BaZn$_2$AlSn (space group I4mm), (100) face, 9.2 Å thick layer / HSE06 / work function: 3.53 eV
CrPt$_7$ (space group Fm$\bar{3}$m), Cr-site Fe (Fe$_{Cr}$), sublattice concentration 1/4 / rev-vdW-DF2 / density of states within about 0.4 eV of the Fermi level: 1.358 states/eV per atom / spin polarisation near the Fermi level: 14.78 % / net spin moment of the cell: 15.65 μB / largest spin moment on one atom: 3.198 μB
GeO2 (space group C2/m) / rigid-ion Morse (force field) / volume: 9.9 Å³ per atom [experiment: GeO2 (P42/mnm): volume = 9.26 Å³/atom (diffraction)]
molybdenum oxytetrachloride (space group I4), O-site F (F$_{O}$), sublattice concentration 1/4 / PBEsol+DMFT / largest lasting moment of a d shell in the paramagnet: 0.514 μB / largest instantaneous moment of a d shell: 1.705 μB
TaNbGe (space group Pnma), (001) face, 12.7 Å thick layer / HSE03 (remark: doubtful: it includes the strain energy of another functional's geometry) / surface energy: 2.40 J/m²
orthorhombic ruthenium diboride, Ru-site Ge (Ge$_{Ru}$), sublattice concentration 1/8 / SevenNet-l3i5 (machine-learned potential) / substitution energy: 1.64 eV
La8Ga2Si (space group P-1) / PBEsol / density of states within about 0.4 eV of the Fermi level: 1.062 states/eV per atom
orthorhombic perovskite potassium niobate, K-site Cd (Cd$_{K}$), sublattice concentration 1/6 / r²SCAN / lattice constant a: 3.980 Å / lattice constant b: 5.652 Å / lattice constant c: 5.681 Å / change in volume per atom: -1.785 %
Ga4TeSeS2, atomically thin sheet / r²SCAN / mean electron mass: 0.23 electron masses
ZrTiAs2Te2 (space group Imm2), (100) surface, 5.4 Å film / HISS / work function: 4.17 eV
Rb$_2$PdBrCl$_2$I (space group Amm2) / HSE06 / mean distance from Br to its nearest neighbour: 2.485 Å
Cs$_2$K$_4$I$_5$Br (space group Amm2) / r²SCAN / density: 3.212 g/cm³ / mean distance to the nearest neighbour: 3.500 Å / lattice constant a: 7.360 Å / lattice constant b: 7.359 Å / lattice constant c: 21.70 Å / mean distance from Br to its 6 nearest neighbours: 3.601 Å
W2Cr (space group Cmcm), (001) surface, 4.3 Å film / r²SCAN / density of states within about 0.2 eV of the Fermi level: 0.982 states/eV per atom
Cs2ThI6(111) slab (space group #225), thickness t = 13.7 Å / HSE06 / mean distance to the nearest neighbour: 3.302 Å / distance between the film's outermost nuclei: 10.59 Å / shortest distance between two atoms: 3.049 Å
ordered Hf$_{0.5}$Ti$_{1.5}$Ga (space group Pmc2$_1$), (110) face, 9.5 Å thick layer / PET-OMAD-S (machine-learned potential) / surface energy: 2.09 J/m²
RbLiSnBr5Cl (space group P1) / r²SCAN (remark: doubtful) / hole mass (harmonic mean over directions): 2.261 m_e
YTaO4 (space group Pmn21), (100) surface, 7.1 Å film / r2SCAN+rVV10 / computed smallest direct gap: 3.663 eV [experiment: bulk YTaO4 (C2/c): band gap = 5.0 eV (transmittance)]
Rh2Ga5 (space group C2/c), (001) surface, 3.6 Å film / HSE06 / work function: 4.34 eV
TiNiSnS$_3$ (space group P2$_1$/m), freestanding sheet, 1 monolayer / vdW-DF2 / energy of formation: -0.80 eV per atom
GeSc$_2$Te$_4$ (space group I$\bar{4}$m2), (100) face, 5.8 Å thick layer / HSE06 / ionization potential: 5.19 eV
ordered TaW$_{0.5}$Mo$_{0.5}$ (space group P4mm), (110) face, 9.0 Å thick layer / PBEsol / surface energy: 3.05 J/m²
Cs2GeI4 (space group I4/mmm), (100) surface, 5.8 Å film / LDA / ionization potential: 4.94 eV
HfPd$_6$Zn$_5$ (space group Cmmm), (010) face, 12.0 Å thick layer / HSE12 (remark: doubtful) / density of states within about 0.2 eV of the Fermi level: 0.362 states/eV per atom
AgCu$_7$ (space group Cmmm), neutral Ag antisite on the Cu site (Ag$_{Cu}$) (site 2 of 3), calculated in a cell of 32 atoms / AM05 / density of states within about 0.4 eV of the Fermi level: 0.290 states/eV per atom